- Ga$_{2}$Hf$_{3}$Ta (No. 42): r2SCAN heat of formation -0.4 eV per atom
- AlCr$_{3}$Mn$_{2}$S$_{8}$ (No. 166): r2SCAN heat of formation -1.1 eV per atom
- Ba$_{8}$O$_{32}$ScSr$_{23}$ (No. 123): PBE0 heat of formation -2.7 eV per atom
- ZnGa2SnAs4 (I-42m): r2SCAN+rVV10 heat of formation -0.3 eV per atom
- GeN$_{4}$Sr$_{4}$ (No. 15): r2SCAN heat of formation -0.8 eV per atom
- eta-AuSn$_{4}$ (No. 68): r2SCAN+rVV10 heat of formation 0.0 eV per atom; vs measured: AuSn4 (Aea2): formation enthalpy = -39.5 kJ/mol (solution calorimetry)
- Pt32N (Pm-3m), no spin: r2SCAN heat of formation 0.1 eV per atom
- CuNbO3 (R3c): r2SCAN+U heat of formation -2.2 eV per atom
- Nb$_{13}$Pt$_{3}$ (No. 38): r2SCAN heat of formation -0.3 eV per atom
- fluorite-type titanium hydride: r2SCAN heat of formation -0.5 eV per atom; vs measured: formation enthalpy = -144.4 kJ/mol (powder, experimental value quoted from a compilation)
- ZrRhSb (F-43m): r2SCAN heat of formation -1.1 eV per atom
- Mn2TiO4 (P4322): HSE06 heat of formation -2.5 eV per atom; vs measured: formation enthalpy = -1750 kJ/mol (tetragonal, 298 K)